[DFT-PBEsol] VWN (space group P4/nmm), on the lattice of ZrWN: near-Fermi-level density of states (DOS, window half-width ≈ 0.2 eV) = 0.459 states/eV per atom, intraband plasma frequency ω_p (isotropic average) = 5.494 eV, ab-plane unscreened plasma frequency = 6.718 eV, ω_p ∥ c = 0.548 eV, mean ρ_0 × λ over crystal directions = 10.57 10⁻¹⁶ Ω m², ρ_0λ within the basal plane = 7.082 10⁻¹⁶ Ω m²
[rev-vdW-DF2] ZrMoTe4 (space group P-6m2): near-Fermi-level density of states (DOS, window half-width ≈ 0.2 eV) = 0.322 states/eV per atom
[optB88-vdW] TaMo (space group Cmmm): near-Fermi-level density of states (DOS, window half-width ≈ 0.2 eV) = 0.697 states/eV per atom, Fermi-surface average of v_F = 6.741 10⁵ m/s
[DFT-PBEsol] Zr5Al2C3 (space group R-3m), -0.5% biaxial strain in the (0001) plane: near-Fermi-level density of states (DOS, window half-width ≈ 0.2 eV) = 0.291 states/eV per atom, E(ε) − E(0) = 0.840 meV per atom, ⟨σ_∥⟩ (tension positive) = -1.686 GPa
[DFT (LDA)] PbGe3 (space group P-4m2), on the lattice of SnGe3: near-Fermi-level density of states (DOS, window half-width ≈ 0.2 eV) = 0.095 states/eV per atom
[DFT-PBE] Fe3RhN (space group Pm-3m) (remark: doubtful: the result may owe much to the strain of another method's geometry): near-Fermi-level density of states (DOS, window half-width ≈ 0.2 eV) = 1.183 states/eV per atom, spin polarisation in the vicinity of the Fermi level = -4.71 %, largest single-site spin moment (m_max) = 2.103 μ_B
[DFT-PBEsol] VGe2Bi (space group R3m): near-Fermi-level density of states (DOS, window half-width ≈ 0.2 eV) = 0.593 states/eV per atom, Fermi-surface average of v_F = 3.196 10⁵ m/s, spin polarisation in the vicinity of the Fermi level = -9.66 %, largest single-site spin moment (m_max) = 1.709 μ_B
[DFT (r2SCAN)] CoPdSi2 (space group P2_1), +3% biaxial strain in the (100) plane: near-Fermi-level density of states (DOS, window half-width ≈ 0.2 eV) = 0.404 states/eV per atom, E(ε) − E(0) = 14.37 meV per atom, ⟨σ_∥⟩ (tension positive) = 6.006 GPa
[SCAN] GeGa2Te4 (space group I-4m2), on the lattice of GeSc2Te4: near-Fermi-level density of states (DOS, window half-width ≈ 0.2 eV) = 0.564 states/eV per atom
[PW91] Pb2Ru2O5 (space group P4/mmm): near-Fermi-level density of states (DOS, window half-width ≈ 0.2 eV) = 0.702 states/eV per atom
[r2SCAN+rVV10] germanium diselenide (GeSe2) (space group P-3m1): near-Fermi-level density of states (DOS, window half-width ≈ 0.2 eV) = 0.205 states/eV per atom
[DFT-PBEsol] Fe5Co4Ni (space group P4/mmm), -0.5% biaxial strain in the (001) plane: near-Fermi-level density of states (DOS, window half-width ≈ 0.2 eV) = 0.957 states/eV per atom, spin polarisation in the vicinity of the Fermi level = -69.64 %, largest single-site spin moment (m_max) = 2.712 μ_B, E(ε) − E(0) = 0.324 meV per atom, ⟨σ_∥⟩ (tension positive) = -0.808 GPa
[DFT (r2SCAN)] tin (Sn) (space group Pm-3m): near-Fermi-level density of states (DOS, window half-width ≈ 0.2 eV) = 0.549 states/eV per atom, Fermi-surface average of v_F = 13.57 10⁵ m/s, Voigt–Reuss–Hill shear modulus = 16.79 GPa, isotropic Young's modulus in the Voigt–Reuss–Hill (VRH) scheme = 45.62 GPa, stiffness matrix element C11 = 124.0 GPa, stiffness matrix element C12 = 18.41 GPa [experimental value: Sn (I41/amd): Young's modulus 50 GPa; Sn (body-centred tetragonal, I41/amd): shear modulus 19 GPa]
[LAK] Co6IrNi (space group P-6m2): near-Fermi-level density of states (DOS, window half-width ≈ 0.2 eV) = 0.691 states/eV per atom, spin polarisation in the vicinity of the Fermi level = -61.77 %, largest single-site spin moment (m_max) = 1.981 μ_B
[DFT (r2SCAN)] CsYZn8 (space group C2/m): near-Fermi-level density of states (DOS, window half-width ≈ 0.2 eV) = 0.373 states/eV per atom
[rSCAN] PdCu2Sn (space group P-6m2): near-Fermi-level density of states (DOS, window half-width ≈ 0.2 eV) = 0.435 states/eV per atom, Fermi-surface average of v_F = 7.874 10⁵ m/s
[DFT (LDA)] WC-type hafnium nitride: near-Fermi-level density of states (DOS, window half-width ≈ 0.2 eV) = 0.726 states/eV per atom, Fermi-surface average of v_F = 3.557 10⁵ m/s, relative energy (rocksalt phase = 0) = 407.3 meV per atom
[WC] silver subfluoride (Ag2F) (space group P-3m1): near-Fermi-level density of states (DOS, window half-width ≈ 0.2 eV) = 0.130 states/eV per atom
[rev-vdW-DF2] Hf2TiTe6 (space group P-3m1): near-Fermi-level density of states (DOS, window half-width ≈ 0.2 eV) = 0.391 states/eV per atom
[DFT (r2SCAN)] Ag3Zn (space group Pm-3m): near-Fermi-level density of states (DOS, window half-width ≈ 0.2 eV) = 0.257 states/eV per atom, Fermi-surface average of v_F = 13.12 10⁵ m/s
[PBE+D3] ZnAuAlO4 (space group R3m): near-Fermi-level density of states (DOS, window half-width ≈ 0.2 eV) = 0.302 states/eV per atom
[RPBE+SOC] Pt6PbSb (space group P4/mmm), +1.5% uniaxial strain along [110]: near-Fermi-level density of states (DOS, window half-width ≈ 0.2 eV) = 0.545 states/eV per atom
[DFT-PBEsol] MnCo2Ni (space group P4/mmm): near-Fermi-level density of states (DOS, window half-width ≈ 0.2 eV) = 1.462 states/eV per atom, Fermi-surface average of v_F = 2.315 10⁵ m/s, spin polarisation in the vicinity of the Fermi level = 40.04 %, largest single-site spin moment (m_max) = 2.112 μ_B
[DFT-PBE] hexagonal nickel(II) telluride (remark: doubtful): near-Fermi-level density of states (DOS, window half-width ≈ 0.2 eV) = 0.575 states/eV per atom, Fermi-surface average of v_F = 4.992 10⁵ m/s
[rev-vdW-DF2] ZrMoSe3Te (space group P3m1): near-Fermi-level density of states (DOS, window half-width ≈ 0.2 eV) = 0.499 states/eV per atom
[revTPSS] Bh CoPt (space group P-6m2): near-Fermi-level density of states (DOS, window half-width ≈ 0.2 eV) = 0.930 states/eV per atom, Fermi-surface average of v_F = 3.961 10⁵ m/s, spin polarisation in the vicinity of the Fermi level = -62.82 %, largest single-site spin moment (m_max) = 1.929 μ_B [experimental value: CoPt (CuAuI type, P4/mmm): ordered moment 1.6 μB (for Co, ordered)]
[DFT (LDA)] HfSnNbSe6 (space group P3m1): near-Fermi-level density of states (DOS, window half-width ≈ 0.2 eV) = 0.310 states/eV per atom
[rVV10] ordered W0.5Mo0.5S3 (space group Amm2), +4.5% biaxial strain in the (001) plane: near-Fermi-level density of states (DOS, window half-width ≈ 0.2 eV) = 0.291 states/eV per atom, E(ε) − E(0) = 18.15 meV per atom, ⟨σ_∥⟩ (tension positive) = 2.765 GPa
[DFT (r2SCAN)] CrSi2-type tantalum digermanide, -4.5% biaxial strain in the (10-10) plane: near-Fermi-level density of states (DOS, window half-width ≈ 0.2 eV) = 0.309 states/eV per atom, E(ε) − E(0) = 92.85 meV per atom, ⟨σ_∥⟩ (tension positive) = -21.75 GPa
[DFT (LDA)] CaPt5 (space group P6/mmm), +2% biaxial strain in the (11-20) plane, other dimensions held: near-Fermi-level density of states (DOS, window half-width ≈ 0.2 eV) = 0.621 states/eV per atom
[DFT (r2SCAN)] ZrTaTi2Si4 (space group Pmmm), at 8 GPa: near-Fermi-level density of states (DOS, window half-width ≈ 0.2 eV) = 0.468 states/eV per atom
[DFT (r2SCAN)] IrPt (space group Cmmm): near-Fermi-level density of states (DOS, window half-width ≈ 0.2 eV) = 1.129 states/eV per atom, Fermi-surface average of v_F = 5.818 10⁵ m/s